Computed values

Compound  Symmetry  System  Theory  Atomic volume [Å3/atom]  expt.
hafnium ruthenium titanium nitride HfRuTi₂N₄  P4mm, tetragonal  -  DFT (r2SCAN)  10.2  -
antifluorite sodium sulfide  Fm3̄m, cubic  -  MACE-MPA-0+D3(BJ) (machine-learned potential)  22.5  volume = 23.39 Å³/atom (diffraction)
titanium vanadium boride Ti₂VB₆  R3̄m, rhombohedral  -  PET-OMAD-S (machine-learned potential)  8.1  -
L12 Pd₃Ti  -  -  rSCAN  14.8  volume = 13.94 Å³/atom (diffraction)
magnesium germanium nitride (MgGeN₂)  R3̄m, rhombohedral  -  PET-OMAD-S (machine-learned potential)  9.5  -
lead (Pb)  Fm3̄m, cubic  -  EAM (force field)  29.6  volume = 30.33 Å³/atom (diffraction)
LaOCl  P4/nmm  at 1.5 GPa  PBEsol+D3  18.4  LaOCl (P4/nmm) at ambient pressure: volume = 19.46 Å³/atom (diffraction)
L12 ScPd3  Pm-3m  -  DFT-PBEsol  15.3  volume = 15.63 Å³/atom (diffraction)